Task: estimate the DFT-PBEsol result for intermetallic FeW3(110) (Fm-3m, no. 225) (film 8.7 angstroms in thickness).
Answer: calculated E_g 0.00 eV

Q: What does HSE06@PBE give for the gallium aluminum phosphide GaAl2P3 (I-4m2, no. 119)?
A: The calculated E_g is 2.27 eV.

Q: What does HSE06@PBE give for T2-MgAl2C2?
A: The calculated E_g is 2.50 eV.

Task: estimate the DFT-PBE result for AlIn5As6 (Cm) (remark: doubtful: so small a gap may close between the k-points).
Answer: calculated E_g 0.03 eV

Task: estimate the revPBE+D3(BJ) result for the (010) face of cadmium phosphide CdP4 (P2_1/c, no. 14) (film 7.7 angstroms in thickness) (remark: doubtful: the cells may differ in a second way, such as a distortion that only some of them made, so their differences needn't come from the stated change).
Answer: calculated E_g 0.41 eV
In the lab, bulk CdP4 (P21/c) shows a band gap of 0.91 eV.

Q: What does PBE0@PBE give for the (11-20) surface of GeSi5 (P3m1) (7.8 Å film, hydrogen-capped)?
A: The calculated E_g is 2.51 eV.

Q: What does DFT-PBEsol give for the (001) surface of monoclinic ZrO2 (P21/c) (8.0 Å film)?
A: The calculated E_g is 3.89 eV.
As measured, bulk ZrO2 (P21/c) has a band gap of 5.5 eV.

Q: What does DFT-PBEsol give for the (001) face of rubidium lithium fluoride RbLiF2 (C2/c, no. 15) (film 7.7 angstroms in thickness)?
A: The calculated E_g is 5.22 eV.

Task: estimate the LAK result for 2D layered Cs3Sb2I9.
Answer: calculated E_g 1.62 eV
Experiment gives it a band gap of 2.05 eV (layered perovskite).

Task: estimate the HSE06@PBE result for a sheet of In2GaSe3 (Cm) (1 layer).
Answer: calculated E_g 2.28 eV

Task: estimate the DFT-r2SCAN result for the cobalt chloride CoCl3 (P6_3/mcm, no. 193).
Answer: calculated E_g 1.43 eV

Task: estimate the optB88-vdW result for SnGeSeTe (R3m, no. 160).
Answer: calculated E_g 0.46 eV

Task: estimate the HSE06@PBE result for BaCdPF(100) (P4/nmm, no. 129) (film 4.3 angstroms in thickness).
Answer: calculated E_g 1.53 eV

Q: What does DFT-PBEsol give for HfZr2Se6 (C2/m) (remark: doubtful: the gap is so narrow that the bands may be crossed or inverted)?
A: The calculated E_g is 0.03 eV.

Task: estimate the HSE03 result for a film with its surfaces parallel to the (110) planes of intermetallic Mg2Pb (thickness of about 10 Å, with substitution of the outermost Pb by Si) (remark: doubtful: the step to a band edge, which was taken from another method's bands, may not hold here).
Answer: calculated E_g 0.00 eV

Q: What does PBE0@PBE give for the strontium iodide SrI2 (Pnma, no. 62)?
A: The calculated E_g is 5.48 eV.